Compound & Symmetry & System & observed & Theory & Remark & Result \\
\hline
MgCu$_2$SnS$_4$ & I$\bar{4}$ & uniaxial strain ∥ [001]: -0.75% & - & GLLB-SC & - & harmonic mean of the directional hole effective masses 0.460 m₀ \\
Sn8S2Se5Te & Pm & - & - & rev-vdW-DF2 & - & harmonic mean of the directional hole effective masses 0.422 m₀ \\
VReS4 & P-6m2 & +1.5% biaxial strain in the (0001) plane & - & DFT (LDA) & - & calculated band gap E$_g$ 0.00 eV \\
CaZrO$_3$ & I4/mcm & - & - & PW91 & - & calculated direct gap E$_g$,dir 3.745 eV \\
Cd$_2$As$_3$I & C2/c & (001) in-plane biaxial strain of +4.5% & Cd2As3I (C2/c): a = 8.436, b = 9.594, c = 7.952 Å (diffraction structure refinement, on the paper's own axes) & DFT-PBEsol & - & unit-cell edge length a 8.786 Å; length of lattice vector b 9.998 Å; cell parameter along the c axis 7.736 Å; density ρ 5.754 g cm⁻³; mean nearest-neighbour distance 2.625 Å; smallest first-neighbour distance of arsenic 2.435 Å \\
Ag$_2$GaAlO$_4$ & C2/m & - & - & DFT-PBEsol & doubtful: the gap is so narrow that the bands may be inverted & electron effective mass m* 0.25 m₀ \\
Nb$_2$MnFe & P4/mmm & - & - & DFT-PBE & doubtful & ⟨v$_F$⟩ 3.189 10⁵ m/s \\
wurtzite CdTe & P63mc & +3% biaxial strain in the (0001) plane & - & DFT-PBE & - & lowest Γ-point phonon frequency excluding acoustic modes (imaginary reported as negative) 28.15 cm-1 \\
CuAu3 & Pm-3m & - & - & DFT-PBE & doubtful & DOS within ~0.2 eV of E$_F$ 0.267 states/eV per atom \\
Sc$_4$InN$_5$ & R$\bar{3}$m & - & - & DFT (LDA) & - & electron effective mass m* 0.35 m₀ \\
Ga$_2$AsBi & R3m & - & - & DFT-PBE & - & volume 28.5 Å³ per atom \\
Cd$_4$Zn$_4$Te$_7$Se & P3m1 & - & - & Stillinger-Weber (force field) & - & lowest Γ-point phonon frequency excluding acoustic modes (imaginary reported as negative) 56.98 cm-1 \\